Computed values

Within GGA-PBEsol, CaAl2HfO6 (R32) is found to have a volume of 9.8 Å³ per atom.
Within rSCAN, Li$_5$TaO$_5$ (lithium tantalum oxide) (C2/m, #12) (+1.6% axial strain in the [100] direction) is found to have a volume of 9.8 Å³ per atom.
Within PBE+D3(BJ), molybdenum sulfide selenide (C2/m, #12) is found to have a volume of 18.6 Å³ per atom.
Within r²SCAN, TiMoN$_2$ (titanium molybdenum nitride) (P$\bar{6}$m2, #187) (P = 4 GPa) is found to have a volume of 9.6 Å³ per atom.
Within PBE+U, Ca$_2$Mg$_2$Fe$_9$O$_{17}$ (calcium magnesium iron oxide) (P1, #1) is found to have a volume of 11.6 Å³ per atom.
HfZrC2 (Cm) was studied in GGA-PBE, where its volume equals 12.8 Å³ per atom.
hexagonal copper monoselenide was studied in revTPSS, where its volume equals 19.7 Å³ per atom. Experimentally, CuSe (P63/mmc) has a volume of 19.31 Å³/atom (diffraction).
Within GGA-PBEsol, HfNbN$_2$ (hafnium niobium nitride) (Imma, #74) (P = 2.5 GPa) is found to have a volume of 10.8 Å³ per atom.
Within MACE-MPA-0 (machine-learned potential), NiTl$_4$ intermetallic (Im$\bar{3}$m, #229) (P = 2 GPa) is found to have a volume of 25.8 Å³ per atom.
Within PBEsol+D3, GaAl$_2$Sb$_3$ (gallium aluminum antimonide) (P3m1, #156) is found to have a volume of 28.5 Å³ per atom.
CaMgFeH$_6$ (calcium magnesium iron hydride) (F$\bar{4}$3m, #216) (-1.5% (110) biaxial strain) was studied in GGA-PBEsol, where its volume equals 8.0 Å³ per atom.
Within DFT-LDA, Tl$_4$PbTe$_3$ (thallium lead telluride) (I4/mcm, #140) is found to have a volume of 30.4 Å³ per atom. Measurements on it find a volume of 31.96 Å³/atom (diffraction).
Ga$_2$AlSb$_3$ (gallium aluminum antimonide) (C2/m, #12) (-2% (001) biaxial strain) was studied in GGA-PBEsol, where its volume equals 22.0 Å³ per atom.
Within GFN1-xTB (tight binding), TaWMo$_2$Se$_8$ (tantalum tungsten molybdenum selenide) (Pmm2, #25) (+0.75% (010) biaxial strain) is found to have a volume of 19.4 Å³ per atom.
Within rev-vdW-DF2, TiReTe$_4$ (titanium rhenium telluride) (P$\bar{6}$m2, #187) is found to have a volume of 26.3 Å³ per atom.
Within MACE-MPA-0 (machine-learned potential), Zn4SSeTe2 (P2/m) is found to have a volume of 20.8 Å³ per atom.
ordered Sn$_{1.5}$Ge$_{1.5}$N$_4$ (R$\bar{3}$m, #166) (+2.25% (0001) biaxial strain) was studied in GGA-PBEsol, where its volume equals 12.0 Å³ per atom.
ordered Hf$_{1.5}$Ti$_{0.5}$N (Amm2, #38) (-1.2% axial strain in the [001] direction) was studied in GGA-PBEsol, where its volume equals 14.2 Å³ per atom.
W2IrNi (Pmmm) was studied in SevenNet-l3i5 (machine-learned potential) (remark: doubtful: it relaxed to a cell whose proportions differ from the given one's by over 8%), where its volume equals 14.5 Å³ per atom.
Within AM05, Ru (Fm-3m) is found to have a volume of 13.3 Å³ per atom. When Ru (P63/mmc) is measured, the volume is 13.57 Å³/atom (diffraction).
hexagonal close-packed magnesium metal was studied in GGA-PBE, where its volume equals 22.8 Å³ per atom. When it is measured, the volume is 23.79 Å³/atom (diffraction).
Hf$_5$NbC$_3$N$_3$ (P3m1, #156) (-0.5% (0001) biaxial strain) was studied in CHGNet 0.3.0 (machine-learned potential), where its volume equals 11.9 Å³ per atom.
Within PBE+D3(BJ), chromium(VI) oxide (Ama2, #40) (-0.8% (010) biaxial strain) is found to have a volume of 14.4 Å³ per atom. When unstrained CrO3 (Ama2) is measured, the volume is 14.71 Å³/atom (diffraction).
HfZr$_2$SiO$_8$ (C2/m, #12) (-1% axial strain in the [100] direction) was studied in MS2, where its volume equals 11.3 Å³ per atom.